Measurements on undoped SiO2 (amorphous, fused silica) find a band gap of 9.0 eV (298 K). C substituting for Si in α-cristobalite SiO2 in P41212 (1 in 16) was studied in DFT (r2SCAN), where its calculated widest band gap in the vicinity of the Fermi level equals 6.314 eV and its calculated highest occupied to lowest unoccupied eigenvalue gap equals 6.314 eV.

the barium lanthanum sulfide BaLa₂S₄ in I4̄2d was studied in DSH, where its calculated widest band gap in the vicinity of the Fermi level equals 3.355 eV and its calculated highest occupied to lowest unoccupied eigenvalue gap equals 3.355 eV.

Cu substituting for Zn in a sheet of SnZnS2 (1 in 8) was studied in HSE12, where its calculated widest band gap in the vicinity of the Fermi level equals 1.582 eV, its calculated highest occupied to lowest unoccupied eigenvalue gap equals 1.091 eV, its total magnetic moment per cell equals 1 μ_B and its highest spin magnetic moment among all atomic sites equals 0.365 μ_B.

Within hybrid DFT (HSE06), a neutral fluorine vacancy defect (site 1 of 6) in a sheet of zinc bismuth fluoride ZnBi₂F₁₂ (30-atom simulation cell) (remark: doubtful: a missing or small moment may come from starting with too little spin, or none) is found to have a calculated widest band gap in the vicinity of the Fermi level of 4.338 eV, a calculated highest occupied to lowest unoccupied eigenvalue gap of 0.000 eV, a total magnetic moment per cell of 0.000 μ_B and a highest spin magnetic moment among all atomic sites of 0.000 μ_B.

In₄Ga₂PAs₅ in Pm was studied in r2SCAN+D3(BJ), where its calculated widest band gap in the vicinity of the Fermi level equals 0.434 eV and its calculated highest occupied to lowest unoccupied eigenvalue gap equals 0.434 eV.

Within vdW-DF2, cadmium-site copper (site 3 of 6) in Cd₆ZnSTe₆ in P1 (site fraction 1/12) is found to have a calculated widest band gap in the vicinity of the Fermi level of 0.317 eV and a calculated highest occupied to lowest unoccupied eigenvalue gap of 0.000 eV.

In the lab, undoped SnS2 (4-layer polytype, P63mc) shows a band gap of 2.22 eV (optical absorption). Sulfur-site iodine (site 2 of 2) in 4H-SnS₂ in P6₃mc (site fraction 1/16) was studied in HSE06+D3(BJ), where its calculated widest band gap in the vicinity of the Fermi level equals 1.710 eV and its calculated highest occupied to lowest unoccupied eigenvalue gap equals 0.000 eV.

Within DFT (PBEsol), tin-site germanium (6-fold site) in strontium tin telluride SrSn₂Te₃ in Pmc2₁ (site fraction 1/8) is found to have a calculated widest band gap in the vicinity of the Fermi level of 0.403 eV and a calculated highest occupied to lowest unoccupied eigenvalue gap of 0.403 eV.

Within hybrid DFT (HSE06), a neutral oxygen vacancy defect (4-fold site) in strontium zirconium titanium oxide Sr₂ZrTiO₆ in C2/m (30-atom simulation cell) is found to have a calculated widest band gap in the vicinity of the Fermi level of 2.669 eV, a calculated highest occupied to lowest unoccupied eigenvalue gap of 0.000 eV, a total magnetic moment per cell of 2 μ_B and a highest spin magnetic moment among all atomic sites of 0.289 μ_B.

In the lab, Cd0.5Zn0.5S0.5Se0.5 (wurtzite, P63mc) shows a band gap of 2.45 eV (film, 300 K, optical transmission). Within r2SCAN+D3(BJ)-ATM, a neutral sulfur vacancy defect (site 1 of 3) in CdZnSSe in Pmm2 (24-atom simulation cell) is found to have a calculated widest band gap in the vicinity of the Fermi level of 1.416 eV and a calculated highest occupied to lowest unoccupied eigenvalue gap of 1.416 eV.

Within EV93, molybdenum-site manganese in majindeite (Mg₂Mo₃O₈) (site fraction 1/6) (remark: doubtful: a label or description may not fit the structure that was computed) is found to have a calculated widest band gap in the vicinity of the Fermi level of 0.666 eV and a calculated highest occupied to lowest unoccupied eigenvalue gap of 0.666 eV.

Within HSE06+D3(BJ), yttrium-site zirconium (9-fold site) in yttrium iodide Y₂I₃ in C2/m (site fraction 1/12) is found to have a calculated widest band gap in the vicinity of the Fermi level of 0.985 eV, a calculated highest occupied to lowest unoccupied eigenvalue gap of 0.985 eV, a total magnetic moment per cell of 1 μ_B and a highest spin magnetic moment among all atomic sites of 0.846 μ_B.

Within HISS, a neutral calcium vacancy defect in a sheet of CaPS₃ (40-atom simulation cell) is found to have a calculated widest band gap in the vicinity of the Fermi level of 3.699 eV, a total magnetic moment per cell of 2 μ_B and a highest spin magnetic moment among all atomic sites of 0.290 μ_B.

the potassium strontium rhodium hydride KSrRhH₆ in F4̄3m was studied in AK13, where its calculated widest band gap in the vicinity of the Fermi level equals 4.198 eV and its calculated highest occupied to lowest unoccupied eigenvalue gap equals 4.198 eV.

Tin-site antimony in strontium tin fluoride SrSnF₆ in P312 (site fraction 1/6) was studied in hybrid DFT (HSE06), where its calculated widest band gap in the vicinity of the Fermi level equals 4.910 eV, its calculated highest occupied to lowest unoccupied eigenvalue gap equals 1.686 eV, its total magnetic moment per cell equals 1 μ_B and its highest spin magnetic moment among all atomic sites equals 0.243 μ_B.

Within DFT (r2SCAN), a neutral cadmium vacancy defect (site 2 of 3) in lead cadmium selenide PbCd₅Se₆ in R3 (24-atom simulation cell) is found to have a calculated widest band gap in the vicinity of the Fermi level of 0.539 eV and a calculated highest occupied to lowest unoccupied eigenvalue gap of 0.539 eV.

Silicon-site boron (site 4 of 8) in GeSi₂ in Pm (site fraction 1/16) was studied in GFN1-xTB (tight binding), where its calculated widest band gap in the vicinity of the Fermi level equals 0.268 eV and its calculated highest occupied to lowest unoccupied eigenvalue gap equals 0.000 eV.

A neutral In interstitial in In3GaAl3N7 in R3m (42-atom cell) was studied in DFT (PBEsol), where its calculated widest band gap in the vicinity of the Fermi level equals 0.212 eV and its calculated highest occupied to lowest unoccupied eigenvalue gap equals 0.000 eV.

Within HSEsol, Zn substituting for Al in Sc2VAlO6 in R3 (1 in 4) (remark: doubtful: the run may have ended in a false, metastable or unconverged electronic or spin state) is found to have a calculated widest band gap in the vicinity of the Fermi level of 1.746 eV, a calculated highest occupied to lowest unoccupied eigenvalue gap of 0.000 eV and a highest spin magnetic moment among all atomic sites of 1.603 μ_B.

the thallium tin sulfide Tl₂Sn₂S₃ in C2/c was studied in DFT (LDA), where its calculated widest band gap in the vicinity of the Fermi level equals 0.638 eV and its calculated highest occupied to lowest unoccupied eigenvalue gap equals 0.638 eV.

the indium aluminum antimonide In₄AlSb₅ in F222 was studied in hybrid DFT (HSE06), where its calculated widest band gap in the vicinity of the Fermi level equals 0.616 eV and its calculated highest occupied to lowest unoccupied eigenvalue gap equals 0.616 eV.

the cesium rubidium gold arsenide CsRb₂Au₃As₂ in R3̄m was studied in DD-RSH-CAM, where its calculated widest band gap in the vicinity of the Fermi level equals 2.121 eV and its calculated highest occupied to lowest unoccupied eigenvalue gap equals 2.121 eV.

ScAl₂B₃N₆ in Cm was studied in hybrid DFT (HSE06), where its calculated widest band gap in the vicinity of the Fermi level equals 4.330 eV and its calculated highest occupied to lowest unoccupied eigenvalue gap equals 4.330 eV.

In the lab, undoped AgNCO (Cmcm) shows an optical gap of 4.0 eV (optical). Silver-site lithium in AgNCO in Cmcm (site fraction 1/8) was studied in hybrid DFT (HSE06), where its calculated widest band gap in the vicinity of the Fermi level equals 3.629 eV and its calculated highest occupied to lowest unoccupied eigenvalue gap equals 3.629 eV.

Within HISS, oxygen-site fluorine in potassium iridium oxide K₄IrO₄ in C2/m (site fraction 1/16) (remark: doubtful) is found to have a calculated widest band gap in the vicinity of the Fermi level of 2.771 eV, a calculated highest occupied to lowest unoccupied eigenvalue gap of 2.771 eV and a total magnetic moment per cell of 11 μ_B.

Within hybrid DFT (HSE06), SnGe₅Te₆ in Cm is found to have a calculated widest band gap in the vicinity of the Fermi level of 0.762 eV and a calculated highest occupied to lowest unoccupied eigenvalue gap of 0.762 eV.

In experiments on YVO4 (I41/amd), the band gap is 3.5 eV. Within B3PW91, fergusonite-type YVO₄ is found to have a calculated widest band gap in the vicinity of the Fermi level of 4.603 eV and a calculated highest occupied to lowest unoccupied eigenvalue gap of 4.603 eV.

Within DFT (r2SCAN), nitrogen-site arsenic (site 3 of 4) in InAl₂N₂P in Cm (site fraction 1/12) is found to have a calculated widest band gap in the vicinity of the Fermi level of 0.652 eV and a calculated highest occupied to lowest unoccupied eigenvalue gap of 0.652 eV.

A neutral cadmium vacancy defect (next to 1 Se and 3 Te) in MgCd₃SeTe₃ in P3m1 (32-atom simulation cell) was studied in DFT (r2SCAN), where its calculated widest band gap in the vicinity of the Fermi level equals 1.204 eV and its calculated highest occupied to lowest unoccupied eigenvalue gap equals 0.000 eV.

Within hybrid DFT (HSE06), MgZn₇S₄Se₄ in P3m1 is found to have a calculated widest band gap in the vicinity of the Fermi level of 2.675 eV and a calculated highest occupied to lowest unoccupied eigenvalue gap of 2.675 eV.

Within hybrid DFT (HSE06), a neutral Sb vacancy in Ca4Sb2S in I-42d (28-atom cell) is found to have a calculated widest band gap in the vicinity of the Fermi level of 1.010 eV and a calculated highest occupied to lowest unoccupied eigenvalue gap of 0.000 eV.

Within PBE0, monoclinic LaTaO₄ is found to have a calculated widest band gap in the vicinity of the Fermi level of 5.779 eV and a calculated highest occupied to lowest unoccupied eigenvalue gap of 5.779 eV.